Calculated properties

monoclinic InPS2Se2 [C2, No. 5] was studied in r2SCAN, where its computed smallest direct gap equals 2.346 eV.

A two-dimensional (2D) nanosheet of trigonal Zr3SSe5 [P31m, No. 157] (1 layer) was studied in HSE06+D3, where its computed smallest direct gap equals 2.001 eV.

Within GW (G0W0 from r2SCAN), the (010) surface of alpha-RuP4 [P21/c] (4.7 Å film) is found to have a computed smallest direct gap of 1.001 eV. Measurements on bulk RuP4 (r, CdP4 type, P21/c) find a band gap of 0.38 eV (powder, 300 to 500 K, thermal gap, twice the resistivity activation energy, resistivity vs temperature).

Within PBEsol, orthorhombic BaSn2O3 [Imma, No. 74] is found to have a computed smallest direct gap of 0.714 eV.

The (100) surface of NaMg2InSe4 [I-42m] (9.4 Å film) was studied in BEEF-vdW, where its computed smallest direct gap equals 1.286 eV.

Within rMS-RPBEl, the orthorhombic BaCrO4(100) surface [Pnma, No. 62] (4.5 Å film) is found to have a computed smallest direct gap of 3.333 eV. Experiment gives bulk BaCrO4 (Pnma) a band gap of 2.6 eV.

BaMgF4 [Cmc21] was studied in HSE12, where its computed smallest direct gap equals 9.820 eV. Experimentally, it has an optical gap of 9.5 eV (absorption onset from transmission and excitation spectra).

Within HSE06+D3, a sheet of Hf3Ti2Se10 [C2/m] (2 layers) is found to have a computed smallest direct gap of 0.699 eV.

Within MGGAC, orthorhombic ordered SnS0.5Se1.5 [Pmn21, No. 31] is found to have a computed smallest direct gap of 1.636 eV.

Within HISS, the rhombohedral KScSe2(11-20) surface [R-3m, No. 166] (7.9 Å film) is found to have a computed smallest direct gap of 3.198 eV.

Within HSEsol, the tetragonal BeP2(001) surface [P41212, No. 92] (4.2 Å film) is found to have a computed smallest direct gap of 2.481 eV.

Within HSE06, the hexagonal SrAs(11-20) surface [P-6m2, No. 187] (12.0 Å film) is found to have a computed smallest direct gap of 0.253 eV.

The (001) surface of Cd2SiO4 [Fddd] (5.9 Å film) was studied in HSE06, where its computed smallest direct gap equals 2.874 eV.

The (001) surface of Na3ScF6 [P21/c] (8.1 Å film) was studied in HISS, where its computed smallest direct gap equals 9.298 eV.

Within r2SCAN, the orthorhombic ordered Ga0.5Al0.5N(010) surface [Pna21, No. 33] (6.3 Å film) is found to have a computed smallest direct gap of 2.734 eV.

Within HSEsol, a sheet of H3OBr [R3m] (3 layers) is found to have a computed smallest direct gap of 5.285 eV.

Within HISS, the orthorhombic ordered Cs0.5K0.5C(010) surface [Pnma, No. 62] (14.6 Å film) is found to have a computed smallest direct gap of 3.890 eV.

Within LDA, the rhombohedral CaHfO3(0001) surface [R-3, No. 148] (10.1 Å film) is found to have a computed smallest direct gap of 3.684 eV.

Within HSE06+D3, a two-dimensional (2D) nanosheet of rhombohedral SrS2O6 [R3, No. 146] (2 layers) (remark: doubtful: the cells may differ in a second way, such as a distortion that only some of them made, so their differences needn't come from the stated change) is found to have a computed smallest direct gap of 7.260 eV.

Within HSEsol, the (100) surface of CdSnO3 [Pnma] (8.4 Å film) is found to have a computed smallest direct gap of 2.404 eV. Measurements on bulk CdSnO3 (Pnma) find a band gap of 3.0 eV (powder).

the monoclinic CaTl2Br4(001) surface [C2/m, No. 12] (15.8 Å film) was studied in r2SCAN+SOC, where its computed smallest direct gap equals 3.731 eV.

the monoclinic KICl2(001) surface [C2/c, No. 15] (17.3 Å film) was studied in SG4, where its computed smallest direct gap equals 2.510 eV.

The (100) surface of Cs2PbBr4 [C2/m] (18.7 Å film) was studied in TASK, where its computed smallest direct gap equals 4.447 eV.

Within r2SCAN, Cd2ZnS2Te [Imm2] is found to have a computed smallest direct gap of 0.964 eV.